Simulation summary

When the junction between GaP$_{1-x}$Sb$_x$ (x = 0.5625) and AlP, pseudomorphic on GaAs(001) is calculated with HSE06+SOC, the electron barrier from GaP$_{0.4375}$Sb$_{0.5625}$ into AlP is -0.643 eV, the hole barrier from GaP$_{0.4375}$Sb$_{0.5625}$ into AlP is 1.46 eV, the calculated band gap of GaP$_{0.4375}$Sb$_{0.5625}$ is 1.07 eV and the calculated band gap of AlP is 1.89 eV.
When Fd-3m HfMo2(100) on P213 PtAl(100) is calculated with r²SCAN+rVV10, the W$_{sep}$ is 3.64 J m⁻², the minimum interfacial distance is 2.58 Å and the ΔΦ (HfMo$_2$ relative to PtAl) is -0.913 eV.
We ran r²SCAN+rVV10 on orthorhombic PbMg$_2$O$_4$ in Imma (partner: Ag(111), face: (0 0 1)) and found that its interfacial adhesion work W$_{adh}$ with Ag(111) at the r²SCAN+rVV10 level is 1.11 J m⁻² and its W$_{ad}$/W$_{coh}$ with Ag(111) (r²SCAN+rVV10) is 0.47.
We ran r²SCAN+rVV10 on orthorhombic CaCl$_2$ (100) on a hexagonal WSe$_2$ (0001) substrate and found that its W$_{sep}$ is 0.136 J m⁻², its minimum interfacial distance is 3.52 Å and its interfacial dipole is 0.216 eV.
We ran r²SCAN+rVV10 on 1L SnS in contact with ZrSiSe and found that its unrelaxed interfacial cleavage energy is 0.331 J m⁻², its sheet-to-surface distance is 3.21 Å, its WF of the contact is 4.89 eV and its sheet-induced vacuum level shift is -0.139 eV.
We ran r²SCAN+rVV10 with HSE06 band edges on the TiO$_2$ (101) [I4$_1$/amd]/cubic InP (110) interface and found that its hole barrier from TiO$_2$ into InP is -1.82 eV and its electron barrier from InP into TiO$_2$ is 0.387 eV.
We ran r²SCAN on LaYScAlO6 in P42/n and found that its average volume per atom is 11.7 A^3/atom.
When the hexagonal LuIr$_3$Ga$_2$(20$\bar{2}$1) surface in P6/mmm is calculated with PBEsol, the WF is 4.60 eV.
We ran r²SCAN+rVV10 on P6/mmm TaB2(10-12) on P42/mnm ZnF2(100) (remark: this method failed a lab check: work of separation) and found that its W$_{sep}$ is 1.59 J m⁻².
We ran r²SCAN on tetragonal calcium tetrafluoroborate in I4$_1$/acd and found that its average volume per atom is 13.8 A^3/atom. In experiments on Ca(BF4)2 (Pbca), the volume is 12.56 Å³/atom (diffraction).
When P63mc GaN(11-20) on P4/nmm BiOF(001) is calculated with r²SCAN+rVV10 with HSE06 band edges, the hole barrier from GaN into BiOF is 1.70 eV and the electron barrier from BiOF into GaN is 0.698 eV.
When the orthorhombic Lu$_2$Hf$_4$Ga$_3$C$_3$(0 0 1) surface in Cmcm is calculated with r²SCAN, the surface energy is 2.01 J m⁻².
We ran DD-r²SCANH on monoclinic tetraboron carbide in P2$_1$/m and found that its calculated band gap E$_g$ is 4.04 eV. As measured, B4C (R-3m) has a band gap of 2.09 eV (optical measurements).
We ran r²SCAN on tetragonal BeGeN$_2$ in P4$_1$2$_1$2 and found that its net magnetization is 0.00 μ_B/atom.
When face-centered cubic Au (111) on a trigonal Si$_3$N$_4$ (10$\bar{1}$0) substrate is calculated with r²SCAN+rVV10 (remark: this method failed a lab check: work of separation), the W$_{sep}$ is 1.41 J m⁻².
We ran derived from HSE06 and from an estimate of the branch point (r²SCAN+rVV10) on orthorhombic ordered InBr$_{0.5}$Cl$_{0.5}$ in Amm2 and found that its shifted branch point energy E$_{BP}$ measured from the valence band edge is 0.1 eV.
We ran r²SCAN+rVV10 with HSE06 band edges on 1L SnO in contact with Ni (111) (remark: this method failed a lab check: a barrier's change between two contacts, against spectra) and found that its n-type Schottky barrier is 1.68 eV and its p-type Schottky barrier is 2.31 eV.
We ran r²SCAN+rVV10 on hexagonal Mg (0001) on a cubic Fe (110) substrate, fit 2 and found that its W$_{sep}$ is 2.65 J m⁻², its minimum interfacial distance is 2.59 Å and its ΔΦ (Mg relative to Fe) is -1.15 eV.
We ran a dielectric-dependent hybrid+SOC on the junction between β-Al$_{0.25}$In$_{0.25}$Ga$_{1.5}$O$_3$ and β-Al$_{0.5}$In$_{0.25}$Ga$_{1.25}$O$_3$, pseudomorphic on β-Al$_{0.5}$In$_{0.25}$Ga$_{1.25}$O$_3$($\bar{2}$01) and found that its electron barrier from β-Al$_{0.25}$In$_{0.25}$Ga$_{1.5}$O$_3$ into β-Al$_{0.5}$In$_{0.25}$Ga$_{1.25}$O$_3$ is 0.170 eV, its calculated band gap of β-Al$_{0.25}$In$_{0.25}$Ga$_{1.5}$O$_3$ is 5.00 eV and its calculated band gap of β-Al$_{0.5}$In$_{0.25}$Ga$_{1.25}$O$_3$ is 5.13 eV.
We ran r²SCAN with HSE06 band edges on a-HfO$_2$ covered by Os (remark: a learned potential made the glass; doubtful) and found that its p-type Schottky barrier is 3.47 eV.
When TaRu4Al3 in P4/mmm is calculated with r²SCAN, the net magnetization is 0.00 μ_B/atom.
When the interface between Sr and InAs (110) is calculated with r²SCAN, the specific interface energy γ$_i$ is -3.03 J m⁻².
We ran r²SCAN+rVV10 on cubic TiIr$_3$ (110) on a hexagonal AlN (11$\bar{2}$0) substrate and found that its minimum interfacial distance is 2.04 Å and its interfacial dipole is 0.540 eV.
We ran r²SCAN+rVV10 with HSE06 band edges on the cubic BaF$_2$ (111)/orthorhombic CsO (010) interface and found that its hole barrier from BaF$_2$ into CsO is -4.99 eV and its electron barrier from CsO into BaF$_2$ is 0.615 eV.